GaIn₂TlSe₄ (I222) was studied in r2SCAN+rVV10, where its volume equals 27 Å³ per atom.
Within optB86b-vdW, PSBr (Ama2) is found to have a volume of 28 Å³ per atom.
La4Zn3Sb8 (P-42m) was studied in r2SCAN+rVV10, where its volume equals 27 Å³ per atom.
Within r2SCAN+rVV10, HfBa₂Te₂Se₂ (I4/mmm) is found to have a volume of 33 Å³ per atom.
CaPtSi (P21/c) was studied in r²SCAN, where its volume equals 20 Å³ per atom.
Within r²SCAN, YLaO₂Se (P3m1) is found to have a volume of 19 Å³ per atom.
Within PBEsol, PdMgLa (P6̄2m) is found to have a volume of 23 Å³ per atom.
InTiO₅P (Pna2₁) was studied in r2SCAN+rVV10, where its volume equals 14 Å³ per atom.
Pd₃LiNa₂ (R3̄m) was studied in r²SCAN, where its volume equals 17 Å³ per atom.
Within r²SCAN, Be₄MoC₃ (R3̄m) is found to have a volume of 8 Å³ per atom.
TaInS₂ (P6̄m2) was studied in r²SCAN, where its volume equals 20 Å³ per atom.
Within r2SCAN+rVV10, PNS₂ (C2) is found to have a volume of 19 Å³ per atom.
CaKP (Pnma) was studied in r2SCAN+rVV10, where its volume equals 28 Å³ per atom.
Within r2SCAN+rVV10, Al₂BaTeBr₆ (P1) is found to have a volume of 35 Å³ per atom.
K3NbS4 (R3m) was studied in r²SCAN, where its volume equals 29 Å³ per atom.
Within r2SCAN+rVV10, CdBiAgF₆ (P6̄) is found to have a volume of 13 Å³ per atom.
A15 SnZr₃ was studied in r²SCAN, where its volume equals 22 Å³ per atom. Experimentally, it has a volume of 22.31 Å³/atom (diffraction).
CdI2 (Pnma) was studied in r2SCAN+rVV10, where its volume equals 36 Å³ per atom. Measurements on CdI2 (P3m1) find a volume of 35.47 Å³/atom (diffraction).
Within optB88-vdW, SbICl2 (Immm) is found to have a volume of 34 Å³ per atom.
CdKSb (Pnma) was studied in HSE06+D3, where its volume equals 28 Å³ per atom.
BiCa (Pm3̄m) was studied in r²SCAN, where its volume equals 31 Å³ per atom.
In₂AsP₃O₁₂ (P6₃) was studied in PBE0, where its volume equals 14 Å³ per atom.
Within r2SCAN+U, ULi₂F₆ (P321) is found to have a volume of 11 Å³ per atom.
Within r²SCAN, CsBF₄ (P4/n) is found to have a volume of 17 Å³ per atom. Experiment gives CsBF4 (Pnma) a volume of 18.12 Å³/atom (diffraction).